Computed values

CaC2-type barium peroxide, ε_[110] = +1.5%, uniaxial
functional: DFT-PBE
computed bandgap: 2.28 eV

AlInO3 (No. 155), ε_[1-100] = +2.25%, uniaxial
functional: HSE06@PBE
computed bandgap: 4.02 eV

3R-WS2 (R3m), +2.4% shear strain between [1-100] and [0001]
functional: PBE0
computed bandgap: 2.14 eV
lab value: unstrained WS2 (3R, R3m): optical gap 2.07 eV

ordered Hg0.5Zn0.5Se (No. 156)
functional: hybrid DFT (HSE06)
computed bandgap: 0.83 eV

MgTi2O4 (Fd-3m), +2% biaxial strain in the (001) plane
functional: DFT (r2SCAN)
computed bandgap: 0.00 eV

SnZrHf2Se8, freestanding sheet, isotropic in-plane strain of +1%
functional: DFT-PBE
computed bandgap: 0.00 eV

TiZrBa2O6 (No. 25), (001)-plane biaxial strain: +3%
functional: r²SCAN+rVV10
computed bandgap: 2.58 eV
lab value: unstrained TiZrBa2O6 (alloy, Pm-3m): band gap 3.3 eV (diffuse reflectance)

CoVSi (No. 216)
functional: GW (G₀W₀@PBEsol)
computed bandgap: 0.81 eV

MgO (Fm-3m), +4.5% biaxial strain in the (111) plane
functional: GW (G₀W₀@PBE)
computed bandgap: 6.02 eV
lab value: unstrained MgO (rock salt, Fm-3m): band gap 7.83 eV

HfMgCu2S4 (No. 164)
functional: DFT-PBEsol
computed bandgap: 0.00 eV

HfGeSi2O8 (No. 119)
functional: DFT-PBE
computed bandgap: 1.31 eV

ZnSnO2 (No. 6), under 6 GPa pressure
functional: PBE+D3(BJ)
remark: doubtful
computed bandgap: 0.00 eV

GaInPAs (No. 156), -2.4% biaxial strain parallel to (0001), zero out-of-plane strain
functional: HSE03
computed bandgap: 0.67 eV

sinoite (disilicon dinitride oxide), (001)-plane biaxial strain: -1.5%
functional: DFT-PBEsol
computed bandgap: 5.16 eV

SnGeTiSiO8 (I-4m2), at 10 GPa
functional: PBE0
computed bandgap: 4.31 eV

B3N2P (Imm2)
functional: PBEsol0
computed bandgap: 2.29 eV